{"compound": "TaRu", "space_group": "P4/mmm", "system": "+2.4% uniaxial strain along [100]", "method": "GGA-PBE", "lattice constant c [Å]": 3.385, "density ρ [g/cm3]": 14.55, "average nearest-neighbor distance ⟨dNN⟩ [Å]": 2.761, "minimum distance from Ru to its nearest neighbors [Å]": 2.761, "maximum distance from Ru to its first-shell neighbors [Å]": 3.385, "average transverse strain [%]": -0.858, "expt.": "unstrained TaRu (L1_0, P4/mmm): density = 14.83 g/cm³; unstrained TaRu (P4/mmm): a = 3.02, c = 3.37 Å (diffraction)"}
{"compound": "hcp Cu", "system": "+3% axial strain in the [112̄0] direction", "method": "GGA-PBE", "lattice constant c [Å]": 4.175, "density ρ [g/cm3]": 8.705, "average nearest-neighbor distance ⟨dNN⟩ [Å]": 2.562, "minimum distance from Cu to its nearest neighbors [Å]": 2.562, "maximum distance from Cu to its first-shell neighbors [Å]": 2.648, "average transverse strain [%]": -0.995, "expt.": "unstrained Cu (cubic, Fm-3m): density = 8.93 g/cm³ (298 K)"}
{"compound": "orthorhombic AuCuO₄", "space_group": "No. 38", "system": "at 4 GPa", "method": "PBE+D3(BJ)", "lattice constant c [Å]": 9.738, "density ρ [g/cm3]": 8.399}
{"compound": "tetragonal K₂Zn₆O₇", "space_group": "No. 136", "system": "(100) in-plane biaxial strain of +1.5%", "method": "r²SCAN", "lattice constant c [Å]": 3.376, "density ρ [g/cm3]": 4.858, "average nearest-neighbor distance ⟨dNN⟩ [Å]": 2.047, "minimum distance from O to its nearest neighbors [Å]": 1.872, "maximum distance from O to its first-shell neighbors [Å]": 2.082, "perpendicular strain ε⊥ along the (100) normal [%]": -1.209}
{"compound": "bct Sn", "space_group": "No. 139", "system": "-3.6% axial strain in the [100] direction", "method": "r²SCAN", "lattice constant c [Å]": 3.449, "density ρ [g/cm3]": 7.337, "average nearest-neighbor distance ⟨dNN⟩ [Å]": 3.283, "minimum distance from Sn to its nearest neighbors [Å]": 3.283, "maximum distance from Sn to its first-shell neighbors [Å]": 3.449, "average transverse strain [%]": 1.439, "expt.": "unstrained Sn (I4/mmm): a = 3.182, c = 5.831 Å (diffraction); unstrained Sn (white, tetragonal, I41/amd): density = 7.31 g/cm³ (298 K)"}
{"compound": "SnHf2Ge3", "space_group": "I-4m2", "method": "GGA-PBE", "remark": "doubtful", "lattice constant c [Å]": 17.53}
{"compound": "tetragonal ThPt₂Si₂", "space_group": "No. 139", "system": "(100) in-plane biaxial strain of -3.6%", "method": "r²SCAN", "lattice constant c [Å]": 9.549, "density ρ [g/cm3]": 13.01, "average nearest-neighbor distance ⟨dNN⟩ [Å]": 2.515, "minimum distance from Th to its nearest neighbors [Å]": 3.102, "maximum distance from Th to its first-shell neighbors [Å]": 3.298, "perpendicular strain ε⊥ along the (100) normal [%]": 3.793}
{"compound": "layered hexagonal AlN", "system": "(101̄0) in-plane biaxial strain of -1.5%", "method": "GGA-PBE", "lattice constant c [Å]": 4.124, "density ρ [g/cm3]": 3.475, "average nearest-neighbor distance ⟨dNN⟩ [Å]": 1.911, "minimum distance from N to its nearest neighbors [Å]": 1.911, "maximum distance from N to its first-shell neighbors [Å]": 2.062, "perpendicular strain ε⊥ along the (101̄0) normal [%]": 1.356, "expt.": "unstrained AlN (hexagonal, P63mc): density = 3.26 g/cm³ (theoretical)"}
{"compound": "tetragonal MnFePtNi", "space_group": "No. 99", "system": "(100) in-plane biaxial strain of +3%", "method": "DFT-LDA", "lattice constant c [Å]": 7.183, "density ρ [g/cm3]": 12.22, "average nearest-neighbor distance ⟨dNN⟩ [Å]": 2.509, "minimum distance from Fe to its nearest neighbors [Å]": 2.466, "maximum distance from Fe to its first-shell neighbors [Å]": 2.686, "perpendicular strain ε⊥ along the (100) normal [%]": -1.567}
{"compound": "W7Re", "space_group": "C2/m", "method": "r²SCAN", "remark": "doubtful: the k-mesh, or the interpolation on it, may be too coarse", "lattice constant c [Å]": 5.479}
{"compound": "trigonal Ta₂NbCo₉", "space_group": "No. 164", "system": "(101̄0) in-plane biaxial strain of +1%", "method": "GGA-PBE", "lattice constant c [Å]": 6.355, "density ρ [g/cm3]": 11.23, "average nearest-neighbor distance ⟨dNN⟩ [Å]": 2.562, "minimum distance from Ta to its nearest neighbors [Å]": 2.562, "maximum distance from Ta to its first-shell neighbors [Å]": 2.594, "perpendicular strain ε⊥ along the (101̄0) normal [%]": -0.658}
{"compound": "SbB2N3", "space_group": "R-3c", "method": "rev-vdW-DF2", "remark": "doubtful", "lattice constant c [Å]": 18.04}
{"compound": "rhombohedral InGa₄PSb₄", "space_group": "No. 160", "system": "(101̄0) in-plane biaxial strain of +2%", "method": "GGA-PBEsol", "lattice constant c [Å]": 53.80, "density ρ [g/cm3]": 5.273, "average nearest-neighbor distance ⟨dNN⟩ [Å]": 2.614, "minimum distance from In to its nearest neighbors [Å]": 2.564, "maximum distance from In to its first-shell neighbors [Å]": 2.759, "perpendicular strain ε⊥ along the (101̄0) normal [%]": -1.436}
{"compound": "tetragonal PrBi₂O₄I", "space_group": "No. 123", "system": "+1% axial strain in the [100] direction", "method": "GGA-PBEsol", "lattice constant c [Å]": 9.417, "density ρ [g/cm3]": 8.382, "average nearest-neighbor distance ⟨dNN⟩ [Å]": 2.444, "minimum distance from Bi to its nearest neighbors [Å]": 2.252, "maximum distance from Bi to its first-shell neighbors [Å]": 2.267, "average transverse strain [%]": -0.359, "expt.": "unstrained PrBi2O4I (P4/mmm): a = 3.969, c = 9.619 Å (diffraction)"}
{"compound": "trigonal MgCd₄ZnS₆", "space_group": "No. 156", "system": "(101̄0) in-plane biaxial strain of +1.2%", "method": "r²SCAN", "lattice constant c [Å]": 20.28, "density ρ [g/cm3]": 4.178, "average nearest-neighbor distance ⟨dNN⟩ [Å]": 2.475, "minimum distance from Cd to its nearest neighbors [Å]": 2.532, "maximum distance from Cd to its first-shell neighbors [Å]": 2.562, "perpendicular strain ε⊥ along the (101̄0) normal [%]": -1.299}
{"compound": "tetragonal Cs₂ZrF₄Br₂", "space_group": "No. 123", "system": "+1% axial strain in the [001] direction", "method": "GGA-PBE", "remark": "doubtful", "lattice constant c [Å]": 12.46}
{"compound": "tetragonal Li₄NH", "space_group": "No. 88", "system": "(100) in-plane biaxial strain of +2%", "method": "GGA-PBEsol", "lattice constant c [Å]": 10.01, "density ρ [g/cm3]": 1.227, "average nearest-neighbor distance ⟨dNN⟩ [Å]": 1.943, "minimum distance from Li to its nearest neighbors [Å]": 1.922, "maximum distance from Li to its first-shell neighbors [Å]": 2.191, "perpendicular strain ε⊥ along the (100) normal [%]": -1.896, "expt.": "unstrained Li4NH (tetragonal low-temperature phase, I41/a): a = 4.886, c = 9.918 Å (298 K, powder XRD)"}
{"compound": "Ba2SnTiO6", "space_group": "P4/mmm", "system": "+0.5% uniaxial strain along [100]", "method": "GGA-PBEsol", "lattice constant c [Å]": 8.088, "density ρ [g/cm3]": 6.642, "average nearest-neighbor distance ⟨dNN⟩ [Å]": 2.166, "minimum distance from O to its nearest neighbors [Å]": 1.944, "maximum distance from O to its first-shell neighbors [Å]": 2.099, "average transverse strain [%]": -0.123}
{"compound": "triclinic CaC₂", "space_group": "No. 2", "system": "initialized in form 2 of P1̄", "method": "GGA-PBEsol", "remark": "doubtful", "lattice constant c [Å]": 7.146, "shortest distance between calcium and a neighbouring atom [Å]": 2.551}
{"compound": "trigonal GaAl₂N₃", "space_group": "No. 156", "system": "(101̄0) in-plane biaxial strain of -0.75%", "method": "GGA-PBEsol", "lattice constant c [Å]": 7.593, "density ρ [g/cm3]": 4.300, "average nearest-neighbor distance ⟨dNN⟩ [Å]": 1.892, "minimum distance from N to its nearest neighbors [Å]": 1.878, "maximum distance from N to its first-shell neighbors [Å]": 1.945, "perpendicular strain ε⊥ along the (101̄0) normal [%]": 0.477}
{"compound": "trigonal ordered Ge₀.₂₅Si₀.₇₅O₂", "space_group": "No. 143", "system": "(101̄0) in-plane biaxial strain of +2%", "method": "GGA-PBE", "lattice constant c [Å]": 9.021, "density ρ [g/cm3]": 2.284, "average nearest-neighbor distance ⟨dNN⟩ [Å]": 1.651, "minimum distance from O to its nearest neighbors [Å]": 1.635, "maximum distance from O to its first-shell neighbors [Å]": 1.771, "perpendicular strain ε⊥ along the (101̄0) normal [%]": -0.714}
{"compound": "tetragonal LaYAu₂Bi₄", "space_group": "No. 99", "system": "+2% axial strain in the [100] direction", "method": "GGA-PBEsol", "lattice constant c [Å]": 9.548, "density ρ [g/cm3]": 11.54, "average nearest-neighbor distance ⟨dNN⟩ [Å]": 3.104, "minimum distance from Bi to its nearest neighbors [Å]": 2.935, "average transverse strain [%]": -0.729}
{"compound": "tetragonal Sr₂TiNbO₆", "space_group": "No. 123", "system": "(100) in-plane biaxial strain of +2.4%", "method": "r²SCAN", "lattice constant c [Å]": 4.085, "density ρ [g/cm3]": 5.266, "average nearest-neighbor distance ⟨dNN⟩ [Å]": 2.156, "minimum distance from Ti to its nearest neighbors [Å]": 1.989, "maximum distance from Ti to its first-shell neighbors [Å]": 2.043, "perpendicular strain ε⊥ along the (100) normal [%]": -1.676}
{"compound": "rhombohedral NiFe", "space_group": "No. 166", "system": "-1% axial strain in the [112̄0] direction", "method": "GGA-PBEsol", "lattice constant c [Å]": 12.22, "density ρ [g/cm3]": 8.888, "average nearest-neighbor distance ⟨dNN⟩ [Å]": 2.444, "minimum distance from Fe to its nearest neighbors [Å]": 2.444, "maximum distance from Fe to its first-shell neighbors [Å]": 2.485, "average transverse strain [%]": 0.314, "expt.": "unstrained NiFe (tetrataenite, P4/mmm): density = 8.275 g/cm³ (calculated from cell)"}
{"compound": "Ti4NiP", "space_group": "P4/mcc", "system": "-0.75% biaxial strain in the (100) plane", "method": "GGA-PBEsol", "lattice constant c [Å]": 4.849, "density ρ [g/cm3]": 5.471, "average nearest-neighbor distance ⟨dNN⟩ [Å]": 2.500, "minimum distance from Ni to its nearest neighbors [Å]": 2.424, "maximum distance from Ni to its first-shell neighbors [Å]": 2.555}
{"compound": "rhombohedral LiAg₃H₄F₈", "space_group": "No. 166", "system": "at 6 GPa", "method": "GGA-PBEsol", "remark": "doubtful", "lattice constant c [Å]": 13.81}
{"compound": "orthorhombic SnCP₂H₅I₃", "space_group": "No. 38", "method": "r²SCAN", "remark": "doubtful", "lattice constant c [Å]": 10.28}
{"compound": "PtSi4", "space_group": "P4/nbm", "system": "-4.5% uniaxial strain along [100]", "method": "GGA-PBE", "lattice constant c [Å]": 4.852, "density ρ [g/cm3]": 6.705, "average nearest-neighbor distance ⟨dNN⟩ [Å]": 2.504, "minimum distance from Si to its nearest neighbors [Å]": 2.502, "maximum distance from Si to its first-shell neighbors [Å]": 3.353, "average transverse strain [%]": 2.248}
{"compound": "tetragonal SrCaMn₂Bi₄", "space_group": "No. 99", "system": "+2.4% axial strain in the [100] direction", "method": "GGA-PBE", "remark": "not the ground state", "lattice constant c [Å]": 10.85, "density ρ [g/cm3]": 7.659, "average nearest-neighbor distance ⟨dNN⟩ [Å]": 3.101, "minimum distance from Mn to its nearest neighbors [Å]": 2.830, "maximum distance from Mn to its first-shell neighbors [Å]": 2.854, "average transverse strain [%]": -0.867}
{"compound": "hcp Al", "space_group": "No. 194", "method": "GGA-PBEsol", "remark": "doubtful", "lattice constant c [Å]": 4.712}
{"compound": "In7Te10", "space_group": "R32", "system": "+2.4% biaxial strain in the (11-20) plane", "method": "GGA-PBEsol", "lattice constant c [Å]": 19.33, "density ρ [g/cm3]": 5.559, "average nearest-neighbor distance ⟨dNN⟩ [Å]": 2.787, "minimum distance from In to its nearest neighbors [Å]": 2.745, "maximum distance from In to its first-shell neighbors [Å]": 2.869, "perpendicular strain ε⊥ along the (112̄0) normal [%]": -1.521, "expt.": "unstrained In7Te10 (R32): a = 14.873, c = 18.91 Å (diffraction)"}
{"compound": "rhombohedral TiHfCN", "space_group": "No. 160", "system": "-1% axial strain in the [112̄0] direction", "method": "GGA-PBE", "lattice constant c [Å]": 15.43, "density ρ [g/cm3]": 9.533, "average nearest-neighbor distance ⟨dNN⟩ [Å]": 2.198, "minimum distance from Hf to its nearest neighbors [Å]": 2.249, "maximum distance from Hf to its first-shell neighbors [Å]": 2.262, "average transverse strain [%]": 0.214}